Simulation summary

Ba1 Ca1 S2 [No. 166]; WC (remark: without LO-TO splitting); maximum zone-center phonon frequency (no LO-TO splitting) 244 cm-1
Mg5 O2 Te3 [No. 119]; DFT (PBEsol) (remark: without LO-TO splitting); maximum zone-center phonon frequency (no LO-TO splitting) 471 cm-1
Al3 Hf1 [No. 221], at 12 GPa; HISS (remark: without LO-TO splitting); maximum zone-center phonon frequency (no LO-TO splitting) 378 cm-1
chalcopyrite MgGeP2; r2SCAN+D3(BJ) (remark: without LO-TO splitting); maximum zone-center phonon frequency (no LO-TO splitting) 397 cm-1
Na3RbAg2Bi2 [Pm]; PET-OMat-S+D3(BJ) (machine-learned potential) (remark: without LO-TO splitting); maximum zone-center phonon frequency (no LO-TO splitting) 176 cm-1
IrPdCuGa [F-43m], -2% biaxial strain in the (001) plane; DFT (PBEsol) (remark: without LO-TO splitting); maximum zone-center phonon frequency (no LO-TO splitting) 226 cm-1
Ag1 Ca1 La1 Mg1 [No. 216]; DFT (PBEsol) (remark: without LO-TO splitting); maximum zone-center phonon frequency (no LO-TO splitting) 210 cm-1
Be1 Pb1 S4 Zn2 [No. 121], on the lattice of BeHgZn2S4; PET-OMat-S (machine-learned potential) (remark: without LO-TO splitting); maximum zone-center phonon frequency (no LO-TO splitting) 556 cm-1
Hg1 Pd5 [No. 65]; PET-OMat-S (machine-learned potential) (remark: without LO-TO splitting); maximum zone-center phonon frequency (no LO-TO splitting) 187 cm-1
YScGe2O7 [C2]; hybrid DFT (HSE06) (remark: without LO-TO splitting); maximum zone-center phonon frequency (no LO-TO splitting) 937 cm-1
Br3 Cl5 Sr4 [No. 6]; DFT (r2SCAN) (remark: without LO-TO splitting); maximum zone-center phonon frequency (no LO-TO splitting) 203 cm-1
Ag1 Pd3 [No. 221]; EAM (force field) (remark: without LO-TO splitting); maximum zone-center phonon frequency (no LO-TO splitting) 206 cm-1
AgCu2PSe4 [I-42m]; PET-MAD-S 1.6 (machine-learned potential) (remark: without LO-TO splitting); maximum zone-center phonon frequency (no LO-TO splitting) 354 cm-1
In1 La1 O3 [No. 11]; DFT (r2SCAN) (remark: without LO-TO splitting); maximum zone-center phonon frequency (no LO-TO splitting) 622 cm-1
B2NP [R3m]; SevenNet-l3i5 (machine-learned potential) (remark: without LO-TO splitting); maximum zone-center phonon frequency (no LO-TO splitting) 1047 cm-1
wurtzite GaAs; PET-OMAD-S (machine-learned potential) (remark: without LO-TO splitting); maximum zone-center phonon frequency (no LO-TO splitting) 254 cm-1; vs expt.: GaAs (P63mc): highest zone-centre phonon 267 cm⁻¹ (nanostructure, Raman scattering at room temperature)
Al1 Cr3 [No. 223]; DFT (PBEsol) (remark: without LO-TO splitting); maximum zone-center phonon frequency (no LO-TO splitting) 425 cm-1
Ir1 Li1 Te2 [No. 164], +2.25% shear strain between [11-20] and [1-100]; DFT (r2SCAN) (remark: without LO-TO splitting); maximum zone-center phonon frequency (no LO-TO splitting) 251 cm-1
LaSc4 [I4/mmm], +2.4% uniaxial strain along [001]; DFT (PBEsol) (remark: without LO-TO splitting); maximum zone-center phonon frequency (no LO-TO splitting) 203 cm-1
Al3 As1 Ga2 P4 [No. 44]; DFT (r2SCAN) (remark: without LO-TO splitting); maximum zone-center phonon frequency (no LO-TO splitting) 467 cm-1
Bi1 I6 Rh1 [No. 5], -2.25% uniaxial strain along [100]; SevenNet-l3i5+D3(BJ) (machine-learned potential) (remark: without LO-TO splitting); maximum zone-center phonon frequency (no LO-TO splitting) 165 cm-1
Al1 Cu1 Ru2 [No. 225]; DFT (r2SCAN) (remark: without LO-TO splitting); maximum zone-center phonon frequency (no LO-TO splitting) 337 cm-1
Ag5 Pt1 [No. 65]; PET-OMat-S (machine-learned potential) (remark: without LO-TO splitting); maximum zone-center phonon frequency (no LO-TO splitting) 166 cm-1
Li2ScYSe4 [P2/m]; DFT (PBEsol) (remark: without LO-TO splitting); maximum zone-center phonon frequency (no LO-TO splitting) 300 cm-1